BaGa2GeS6 (space group P1)
functional: r2SCANh
volume: 23.6 Å³ per atom

Mn2Mo3O8 (space group P63mc)
functional: r²SCAN
volume: 11.4 Å³ per atom
measured: volume = 11.50 Å³/atom (diffraction)

BeHgTe₂ (space group I4̄2d, #122)
functional: r2SCAN+rVV10
volume: 27.7 Å³ per atom

NiSrAs₂ (space group Cmcm, #63)
functional: r2SCAN+rVV10
volume: 19.7 Å³ per atom

FePO4·H2O (space group C2/c)
functional: r2SCAN+U
volume: 9.8 Å³ per atom

Nb3Mo5 (space group Im-3m)
functional: r²SCAN
volume: 16.4 Å³ per atom

LiKP₂O₆ (space group C2/c, #15)
functional: r²SCAN
volume: 14.0 Å³ per atom
measured: volume = 14.09 Å³/atom (diffraction)

orthorhombic Ba₂SiO₄ (space group Pnma, #62)
functional: r2SCAN+rVV10
volume: 15.7 Å³ per atom
measured: volume = 15.84 Å³/atom (diffraction)

Ga₂Pb₂Ca₃SiO₁₂ (space group I4₁/acd, #142)
functional: HSE06
volume: 12.7 Å³ per atom

RuY₃Ge₂ (space group Pnma, #62)
functional: PBEsol
volume: 22.2 Å³ per atom

In₂Sc₄O₉ (space group P3̄c1, #165)
functional: r²SCAN
volume: 12.1 Å³ per atom

Cd₂Cu (space group Fddd, #70)
functional: r²SCAN
volume: 17.9 Å³ per atom

ZrRu3B (space group Pm-3m)
functional: r²SCAN
volume: 13.8 Å³ per atom

HgAg₂SiTe₂Se₂ (space group C2, #5)
functional: r2SCANh
volume: 28.6 Å³ per atom

RuK₂Cl₆ (space group C2/m, #12)
functional: r²SCAN
volume: 26.1 Å³ per atom

Ti₂AlO₅ (space group Cmcm, #63)
functional: HSEsol
volume: 10.7 Å³ per atom

La10Sn3Te3 (space group P-62m)
functional: r²SCAN
volume: 33.4 Å³ per atom

pseudobrookite TiFe₂O₅
functional: r²SCAN
volume: 11.3 Å³ per atom
measured: volume = 11.32 Å³/atom (diffraction)

ilmenite AgSbO₃
functional: HSE06+D3
volume: 13.5 Å³ per atom
measured: AgSbO3 (Fd-3m): volume = 13.44 Å³/atom (298 K, diffraction)

AlFe₂Tb (space group P3̄m1, #164)
functional: r²SCAN
volume: 16.9 Å³ per atom

In2HfS3 (space group P21/m)
functional: rev-vdW-DF2
volume: 24.5 Å³ per atom

Rh₅SrAs₂ (space group Immm, #71)
functional: r²SCAN
volume: 16.8 Å³ per atom

RuMg₂Y₃ (space group P4/mmm, #123)
functional: optB86b-vdW
volume: 24.7 Å³ per atom

TiGeSb (space group P4/nmm)
functional: r2SCAN+rVV10
volume: 18.6 Å³ per atom
measured: volume = 18.76 Å³/atom (295 K, diffraction)

ordered Hg₀.₂Cd₀.₈Te (space group I4̄, #82)
functional: r2SCAN+rVV10
volume: 34.6 Å³ per atom

ScRbF₄ (space group Pmmn, #59)
functional: r2SCAN+rVV10
volume: 16.1 Å³ per atom

V₃Ti (space group P4/nmm, #129)
functional: PBEsol
volume: 13.8 Å³ per atom

LiSi₂P₃ (space group Cmc2₁, #36)
functional: r2SCAN+rVV10
volume: 19.0 Å³ per atom

TiTa2Se4 (space group C2/m)
functional: r2SCAN+rVV10
volume: 19.7 Å³ per atom

Mo₂SmLiO₈ (space group P2/c, #13)
functional: r²SCAN
volume: 12.4 Å³ per atom

Al₃BN₄ (space group Cm, #8)
functional: HSE06
volume: 9.2 Å³ per atom

PdZrGe (space group Pnma, #62)
functional: r²SCAN
volume: 17.1 Å³ per atom